Computed values

[r²SCAN] triclinic Ba₄SiGe₃O₁₂ in P1: longitudinal wave speed c_L in a polycrystal = 4.384 km/s, S-wave velocity of the polycrystalline material = 2.370 km/s, Θ_D (elastic) = 307.3 K
[HSE06] CoAg3C6N6 in P-31m: calculated band-gap energy = 4.87 eV
[PBEsol] Co2NiGe2 in R3m, +1.6% uniaxial strain along [11-20] (remark: without LO-TO splitting): ω_max(Γ) = 278 cm⁻¹
[r²SCAN] rhombohedral Cd₂Zn₃Se₃Te₂ in R3m, biaxial ε_∥ = +0.5%, (112̄0) plane: E(ε) − E(0) = 0.403 meV per atom, ⟨σ_∥⟩ (tension positive) = 0.468 GPa
[r2SCAN+D3(BJ)] orthorhombic CCl₂F₂ in Fdd2, at 3 GPa: unit-cell parameter a = 9.533 angstrom, b lattice parameter = 13.86 angstrom, lattice parameter c = 4.893 angstrom, mass density = 2.484 g cm⁻³, nearest-neighbor distance averaged over all atoms = 1.500 angstrom, shortest center-to-vertex distance in the F coordination polyhedron = 1.335 angstrom [measured: CCl2F2 (Fdd2): a = 10.168, b = 14.964, c = 5.1 Å (1.5 K, powder neutron diffraction, on the paper's own axes)]
[HSE06] Cu3Sc3SiSe8 in P-4, -1.2% biaxial strain in the (001) plane: atomic volume = 24.9 Å³/atom
[PBEsol] tetragonal NaGaSnS₄ in I4̄: bulk modulus K = 21 GPa
[HISS] Y2VFeO2Se4 in C2/m (remark: doubtful: the cell isn't fully relaxed): atomic volume = 17.2 Å³/atom
[HSE06] Y2AsBi in P4/nmm (remark: without LO-TO splitting): ω_max(Γ) = 255 cm⁻¹
[HSEsol] trigonal Mg₂HgZn₃Se₆ in P3m1: atomic volume = 24.5 Å³/atom
[PET-OMat-S (machine-learned potential)] tetragonal KMnSe₂ in I4̄m2: E_f = -0.71 eV per atom
[revTPSS] monoclinic Cd₂Ge₂AsP₂Sb in C2 (remark: doubtful: it includes the strain energy of another functional's geometry): E_f = 0.02 eV per atom
[r²SCAN] orthorhombic Mg₂OS in Pmmn, at 6 GPa: calculated band-gap energy = 3.86 eV
[PBEsol] tetragonal ScSi₂NbO₈ in I4̄m2: calculated minimum direct energy gap = 3.164 eV
[PBEsol] orthorhombic Ti₃MoIr₂ in Cmmm, biaxial ε_∥ = +0.5%, (001) plane: electronic DOS in a window of about ±0.2 eV centered on the Fermi energy = 0.420 states/eV per atom, E(ε) − E(0) = 0.688 meV per atom, ⟨σ_∥⟩ (tension positive) = 1.732 GPa
[rev-vdW-DF2] rhombohedral Li₂ZrI₆ in R3̄ (remark: doubtful): effective mass of electrons = 1.52 mₑ
[PBEsol] orthorhombic ZrPd₃Au₂ in Cmmm, biaxial ε_∥ = -1%, (001) plane: electronic DOS in a window of about ±0.2 eV centered on the Fermi energy = 0.365 states/eV per atom, E(ε) − E(0) = 2.280 meV per atom, ⟨σ_∥⟩ (tension positive) = -2.335 GPa
[HSE06+D3(BJ)] rhombohedral In₃GaSe₂S₂ in R3m, uniaxial strain ∥ [112̄0]: +3% (remark: without LO-TO splitting): ω_max(Γ) = 295 cm⁻¹
[LDA] In2Al4N3As3 in P3m1 (remark: doubtful: it includes the strain energy of another functional's geometry): E_f = -0.39 eV per atom
[HSE06] cubic Sr₃BaS₄ in Pm3̄m: calculated band-gap energy = 3.23 eV
[PBEsol] tetragonal RbAlSe₂ in I4/mcm: bulk modulus K = 25 GPa
[r²SCAN] CsPbO6I in P312: lowest ω_opt(Γ) (< 0 if imaginary) = 52.88 cm⁻¹
[HSE06] monoclinic Ru₆Zn₄SiGe in C2/m: bulk modulus K = 213 GPa
[v2-sregTM] orthorhombic SrAg₂GeS₄ in I222: harmonic average of the effective mass of holes over crystal directions = 0.443 mₑ
[BLYP] hexagonal FeS in P6₃/mmc: lowest ω_opt(Γ) (< 0 if imaginary) = -62.06 cm⁻¹
[r²SCAN] hexagonal NaAuI₂ in P6₃/mmc: mass density = 4.711 g cm⁻³, nearest-neighbor distance averaged over all atoms = 2.722 angstrom, unit-cell parameter a = 4.806 angstrom, lattice parameter c = 16.70 angstrom, mean Na-site bond distance (CN = 6) = 3.211 angstrom
[r2SCANh] In2Si2O7 in C2/m (remark: doubtful: the step to a band edge, which was taken from another method's bands, may not hold here): calculated band-gap energy = 4.55 eV
[PET-MAD-S 1.6 (machine-learned potential)] monoclinic Ta₂Nb₃W in Cm: atomic volume = 17.8 Å³/atom
[HISS] cubic ScNi₄Cu in F4̄3m, at 4 GPa: calculated band-gap energy = 0.00 eV
[HSE06] tetragonal LiFeI₄ in I4̄ (remark: doubtful): effective mass of electrons = 6.39 mₑ
[PBEsol] Ga5N2PAs2 in R3m: electronic DOS in a window of about ±0.2 eV centered on the Fermi energy = 0.060 states/eV per atom
[optB88-vdW] tetragonal HfTiAl₂ in P4/mmm: Θ_D (elastic) = 392.8 K